First-principles data

MACE-MPA-0+D3(BJ) (machine-learned potential) run on W4SSe7 in P3m1, -1% uniaxial strain along [11-20] finished: E_strain = 1.244 meV/atom, σ (uniaxial, tension positive) = -1.993 GPa
DFT (PBEsol) run on RhCo4Al7 in Pmmm finished: average DOS within approximately ±0.4 eV of the Fermi level = 0.646 states/eV per atom
r2SCAN meta-GGA run on Ta5Nb in P2/m, biaxially strained by +0.5% in the (001) plane finished: distance from Nb to its farthest first-shell neighbor = 2.879 Å, ε_⊥ (normal to the (001) plane) = -0.542 %
DFT (PBEsol) run on CuSnAl in Fmmm finished: V/N = 17.4 Å^3/atom
optB88-vdW run on Sn4S2SeTe in Pm finished: formation energy = -0.48 eV/atom
HSEsol run on MgFeO2 in C2/m (remark: not the ground state) finished: net magnetization = 0.00 μB/atom
r2SCAN meta-GGA run on Ba3ZrSn2O9 in P4/mmm finished: effective mass of electrons = 0.28 m_e
HSE06 hybrid DFT run on SrTiO3 in Amm2 finished: theoretical electronic band gap = 3.40 eV; vs expt.: SrTiO3 (Pm-3m): band gap = 3.2 eV (powder, photoelectrochemical photocurrent spectrum)
DFT (PBEsol) run on zircon-type HfSiO4 finished: theoretical electronic band gap = 5.38 eV; vs expt.: HfSiO4 (amorphous): band gap = 6.0 eV
r2SCAN meta-GGA run on HfZr3O8 in I-42m, at 3 GPa (remark: doubtful) finished: harmonic average of the effective mass of holes over crystal directions = 1.564 m_e
DFT (PBE) run on SnGeO4 in Cmmm (remark: without LO-TO splitting) finished: highest phonon wavenumber at q = 0 (without LO–TO splitting) = 732 1/cm
DFT (PBEsol) run on RbBF4 in Cmcm finished: lowest zone-centre optic mode frequency (negative when imaginary) = 22.65 1/cm, ε_∞ (isotropic average) = 1.729, zero-frequency electronic refractive index (directional average) = 1.315; vs expt.: RbBF4 (Pnma): refractive index = 1.333 (at 589 nm)
EAM (force field) run on Fe3Pt2Ni5 in C2/m finished: V/N = 11.5 Å^3/atom
DFT (PBEsol) run on HfOsSi in P-62m, -2.4% uniaxial strain along [11-20] finished: V/N = 15.3 Å^3/atom
PBE+rVV10L run on Li3PO4 in I4/mmm finished: effective mass of electrons = 1.06 m_e
r2SCAN+D3(BJ)-ATM run on TaZrCN in P3m1 finished: average DOS within approximately ±0.2 eV of the Fermi level = 0.678 states/eV per atom, ⟨v_F⟩ = 2.939 10⁵ m/s